Benchmark for MAX-phase Ti2GeC

Lattice constant c
- expt.: 12.934 Å (298 K)
- expt.: 12.93 Å (H-phase, X-ray diffraction)
- calculated, B3LYP: 12.99 Å
- calculated, PBE: 13 Å
- calculated, r2SCAN0: 12.92 Å
- calculated, revPBE+D3: 12.81 Å
- calculated, PBE0: 12.96 Å
- calculated, vdW-DF2: 13.15 Å
- calculated, PBEsol: 12.88 Å
- calculated, HSEsol: 12.85 Å
- calculated, r2SCAN+rVV10: 12.88 Å
- calculated, HSE06: 12.94 Å
- calculated, rVV10: 13.02 Å
- calculated, MS2: 12.88 Å
- calculated, LDA: 12.77 Å
- calculated, r2SCAN: 12.9 Å

Lattice constant a
- expt.: 3.079 Å (powder)
- expt.: 3.07 Å (MAX phase)
- expt.: 3.078 Å (298 K)
- calculated, r2SCAN: 3.087 Å
- calculated, PBEsol: 3.053 Å
- calculated, LAK: 3.103 Å
- calculated, PBE: 3.089 Å
- calculated, HSE06: 3.057 Å
- calculated, LDA: 3.029 Å
- calculated, OFR2: 3.076 Å
- calculated, SCAN: 3.073 Å
- calculated, MS2: 3.069 Å
- calculated, HSEsol: 3.036 Å
- calculated, vdW-DF-cx: 3.063 Å
- calculated, r2SCAN0: 3.049 Å
- calculated, rVV10: 3.111 Å
- calculated, PBE0: 3.051 Å

Superconducting temperature
- expt.: 9.8 K (electrical resistance)
- calculated, r2SCAN: 0.18 K
- calculated, anisotropic Eliashberg theory in r2SCAN: 0.5 K
- calculated, isotropic Eliashberg theory in r2SCAN: 0.2 K
- calculated, isotropic Eliashberg theory in PBEsol: 0 K
- calculated, r2SCAN, by Allen and Dynes formula: 0.22 K
- calculated, r2SCAN, by McMillan's formula: 0.22 K
- calculated, anisotropic Eliashberg theory in PBEsol: 0.3 K